## Bi₂O₂Se (space group I4/mmm)
HISS+SOC results
CBM effective mass: 0.21 m₀
lab value: electron mass 0.37 m_e (along c)

## ZnGeO₃ (space group R3̄c), on the lattice of ZnSnO3
DFT-HSE06 results
CBM effective mass: 0.17 m₀

## MgAgAs-type PtTiGe
DFT-PBEsol results
CBM effective mass: 0.54 m₀

## TiCaSrO₄ (space group Cmcm), on the lattice of SrCaGeO4
mBJ results
remark: doubtful
CBM effective mass: 0.76 m₀

## cyclohexaselenium (Se), at 4.5 GPa
r2SCAN+D3(BJ) results
remark: doubtful
CBM effective mass: 0.32 m₀

## NiWO4 (space group P2/c), -2% biaxial strain in the (010) plane
DFT-PBEsol results
remark: doubtful: the gap is so narrow that the bands may be inverted
CBM effective mass: 0.86 m₀

## CdPb₄S₅ (space group I4/mmm)
DFT-r2SCAN results
CBM effective mass: 0.26 m₀

## XeF₂ (space group I4/mmm), -0.75% uniaxial strain along [001]
r2SCAN+D3(BJ) results
CBM effective mass: 1.35 m₀

## C₁₀H₁₈Br₂N₄Se₂Sn (space group P1̄)
GAM results
remark: doubtful
CBM effective mass: 2.71 m₀

## GeSi₂O₆ (space group C222)
DFT-r2SCAN results
CBM effective mass: 0.54 m₀

## Sr2SiCN4 (space group C2/m), -0.8% biaxial strain in the (001) plane
DFT-PBEsol results
CBM effective mass: 0.56 m₀

## HfSrBaS₄ (space group Cmcm)
DFT-r2SCAN results
remark: doubtful
CBM effective mass: 0.27 m₀

## K₃CsS₂ (space group I4̄2d)
vdW-DF-C09 results
CBM effective mass: 0.34 m₀

## Al₄B₃Sb₇ (space group Imm2)
DFT-r2SCAN results
remark: doubtful
CBM effective mass: 0.20 m₀

## Pt₃NiO₈ (space group P3̄m1)
LDA+U results
CBM effective mass: 1.40 m₀

## CuPN2 (space group I-42d), +0.8% biaxial strain in the (100) plane
GLLB-SC results
CBM effective mass: 0.42 m₀